Computed values

| formula | symmetry | system | method | remark | result | experiment |
|---|---|---|---|---|---|---|
| TiCu2Ga | F-43m | - | SevenNet-0 (machine-learned potential) | - | lowest optical phonon at the zone centre (negative if imaginary) 106.7 cm⁻¹ | - |
| alpha-zinc pyrovanadate | No. 15 | - | PET-OMAD-S (machine-learned potential) | - | volume 13.3 Å³ per atom | Zn2V2O7 (C2/m): volume = 12.71 Å³/atom (diffraction) |
| Mo1 Pd8 | No. 139 | - | DFT (r2SCAN) | - | lowest optical phonon at the zone centre (negative if imaginary) 110.1 cm⁻¹ | - |
| Al4 Ir1 Pd1 | No. 12 | - | DFT-PBEsol | without LO-TO splitting | highest zone-center phonon 423 cm⁻¹ | - |
| Fe1 Ir3 | No. 69 | - | hybrid DFT (HSE06) | - | density of states within about 0.4 eV of the Fermi level 0.457 states/eV per atom; spin polarisation near the Fermi level -2.26 %; largest spin moment on one atom 3.580 μB | - |
| Cd2 Se1 Te1 | No. 25 | - | DFT-PBEsol | - | volume 31.0 Å³ per atom | - |
| Au5 Ti1 | No. 65 | at 20 GPa | DFT (r2SCAN) | - | volume 15.7 Å³ per atom | - |
| Ca6 F1 N1 Pb1 Sn1 | No. 216 | - | SevenNet-0 (machine-learned potential) | - | bulk modulus 42 GPa | - |
| Zn2Ge2P2SbAs | P1 | - | WC | - | hole mass (harmonic mean over directions) 0.096 m_e | - |
| Ti2IrNi3 | R-3m | - | DFT-PBEsol | doubtful | Drude plasma energy (mean over directions) 2.916 eV; Drude plasma energy (in the basal plane) 2.836 eV; Drude plasma energy (along c) 3.071 eV | - |
| Ga3AlSb4 | P-43m | at 4 GPa | PET-OMAD-S (machine-learned potential) | - | volume 26.8 Å³ per atom | - |
| TiNb5 | C2/m | - | hybrid DFT (HSE06) | - | formation energy 0.02 eV per atom | - |
| Ge2 S1 Te3 | No. 8 | - | r2SCAN+D3(BJ) | - | density 4.596 g/cm³; mean distance to the nearest neighbour 2.424 Å; lattice constant a 11.57 Å; lattice constant b 6.392 Å; lattice constant c 6.654 Å; β of the conventional cell 124.7 ° | - |
| Al2 Cu1 Pd4 Zn1 | No. 65 | - | DFT (LDA) | - | density of states within about 0.2 eV of the Fermi level 0.301 states/eV per atom | - |
| Ag1 B1 Te2 | No. 122 | - | hybrid DFT (HSE06) | - | density 6.433 g/cm³; mean distance to the nearest neighbour 2.415 Å; lattice constant a 6.100 Å; lattice constant c 10.38 Å; mean distance from Te to its 2 nearest neighbours 2.292 Å | - |
| As1 O5 Ta1 | No. 129 | - | MACE-MPA-0 (machine-learned potential) | - | lowest optical phonon at the zone centre (negative if imaginary) -66.13 cm⁻¹ | - |
| CsKAuSb | Ama2 | - | DFT-PBEsol | - | bulk modulus 16 GPa | - |
| Cd4 Pb1 S5 | No. 160 | - | DFT (r2SCAN) | - | density 5.004 g/cm³; mean distance to the nearest neighbour 2.571 Å; lattice constant a 4.183 Å; lattice constant c 53.69 Å; mean distance from the Pb site to its 4 nearest neighbours 2.840 Å | - |
| CsK3Au2As2 | Pm | - | MACE-MPA-0 (machine-learned potential) | - | shear modulus (Hill average) 6.14 GPa; Young's modulus (Hill average) 16.54 GPa; Poisson's ratio (Hill average) 0.347; longitudinal speed of sound in a polycrystal 2.284 km/s; transverse speed of sound in a polycrystal 1.104 km/s; elastic Debye temperature 115.5 K | - |
| TiTaCr4 | F-43m | -1% biaxial strain in the (110) plane | HSE03+SOC | - | volume 13.1 Å³ per atom | - |
| Al1 Ga2 Sb5 Tl2 | No. 160 | - | MVS | - | calculated band gap 0.54 eV | - |
| Au3 Li1 Y4 | No. 123 | -1.2% biaxial strain parallel to (001) | DFT-PBEsol | - | density of states within about 0.2 eV of the Fermi level 0.691 states/eV per atom; energy relative to the unstrained cell 2.384 meV/atom; mean in-plane stress, positive in tension -1.453 GPa | - |
| Ag2 S1 Se1 Sn1 Te1 | No. 9 | - | r2SCANh | - | energy of mixing from Ag2SnSe2Te and Ag2SnS2Te in the Cmc21 structure -0.682 meV/atom | - |
| Ga1 Sb3 Se3 Te3 | No. 6 | - | BEEF-vdW | - | formation energy -0.19 eV per atom | - |
| Ag1 Au6 Li1 | No. 65 | uniaxial [010] strain of +0.75% | MACE-MPA-0 (machine-learned potential) | - | volume 17.6 Å³ per atom | - |
| Ca2Cu2Ge2C | C2/m | - | PET-OMat-S (machine-learned potential) | - | formation energy -0.12 eV per atom | - |
| Br5 N2 P1 | No. 1 | - | rev-vdW-DF2 | - | volume 30.9 Å³ per atom | - |
| Bi2 Ga1 In1 S2 | No. 8 | - | SevenNet-0+D3(BJ) (machine-learned potential) | - | lowest optical phonon at the zone centre (negative if imaginary) 23.59 cm⁻¹ | - |
| Cd7S2Se3Te2 | R3m | - | DFT (r2SCAN) | - | hole mass (harmonic mean over directions) 0.275 m_e | - |
| Ga1 N2 Sc1 | No. 65 | - | DFT (r2SCAN) | - | volume 10.6 Å³ per atom | - |
| TiWVC3 | P3m1 | - | DFT-PBEsol | - | bulk modulus 325 GPa | - |
| Hg4 S1 Se2 Te1 | No. 6 | - | DFT (r2SCAN) | - | volume 30.1 Å³ per atom | - |